First-principles data

Q: What does GGA-PBEsol give for ordered Ga<sub>0.2</sub>Al<sub>0.8</sub>P (I-4) ((001) biaxial strain, ε = -0.8%)?
A: The average volume per atom is 20.2 Å3/atom.

Q: What does r2SCAN+rVV10 give for Cd<sub>7</sub>S<sub>2</sub>Te<sub>5</sub> (R3m)?
A: The average volume per atom is 31.7 Å3/atom.

Q: What does HSE give for Y<sub>4</sub>Au<sub>3</sub>Zn (P4/mmm)?
A: The average volume per atom is 23.1 Å3/atom.

Task: estimate the PET-OMAD-S (machine-learned potential) result for L12 Au<sub>3</sub>Cu.
Answer: average volume per atom 15.6 Å3/atom
Experiment gives it a volume of 17.07 Å³/atom (diffraction).

Task: estimate the MACE-MPA-0 (machine-learned potential) result for L12 Fe<sub>3</sub>Pt ((111) biaxial strain, ε = -1.5%).
Answer: average volume per atom 12.8 Å3/atom
In experiments on unstrained Fe3Pt (Pm-3m), the volume is 12.97 Å³/atom (diffraction).

Q: What does HSE give for Hf<sub>2</sub>TiNbN (P4/mmm)?
A: The average volume per atom is 16.5 Å3/atom.

Task: estimate the AM05 result for CaLaPS (R3m).
Answer: average volume per atom 25.3 Å3/atom

Task: estimate the optPBE-vdW result for Ni<sub>6</sub>Ge<sub>2</sub>Si (P-62m) (remark: doubtful: it relaxed to a cell whose proportions differ from the given one's by over 8%).
Answer: average volume per atom 12.1 Å3/atom

Q: What does DFT-LDA give for LaY<sub>2</sub>Cd (P4/mmm)?
A: The average volume per atom is 27.4 Å3/atom.

Task: estimate the BEEF-vdW result for LaYO3 (P-3m1) (2 + 2 superlattice).
Answer: average volume per atom 15.4 Å3/atom

Task: estimate the SevenNet-l3i5 (machine-learned potential) result for Sc<sub>3</sub>S<sub>2</sub> (R-3m) (+1.2% axial strain in the [0001] direction).
Answer: average volume per atom 19.4 Å3/atom

Q: What does GGA-PBEsol give for Pb<sub>3</sub>SnTe<sub>4</sub> (C2/m)?
A: The average volume per atom is 32.8 Å3/atom.

Q: What does rev-vdW-DF2 give for cinnabar (HgS) (+1.5% axial strain in the [0001] direction)?
A: The average volume per atom is 24.4 Å3/atom.
Experimentally, unstrained HgS (P3221) has a volume of 23.55 Å³/atom (diffraction).

Task: estimate the GGA-PBEsol result for ordered Mg<sub>0.25</sub>Cd<sub>0.5</sub>Hg<sub>0.25</sub>Se (I-42m).
Answer: average volume per atom 27.8 Å3/atom

Task: estimate the GGA-PBEsol result for Zn<sub>3</sub>TeO<sub>2</sub> (Cmc2<sub>1</sub>).
Answer: average volume per atom 15.6 Å3/atom

Task: estimate the r²SCAN result for Rb2SnCl6 (P-3m1).
Answer: average volume per atom 29.3 Å3/atom
Experimentally, Rb2SnCl6 (Fm-3m) has a volume of 28.94 Å³/atom (diffraction).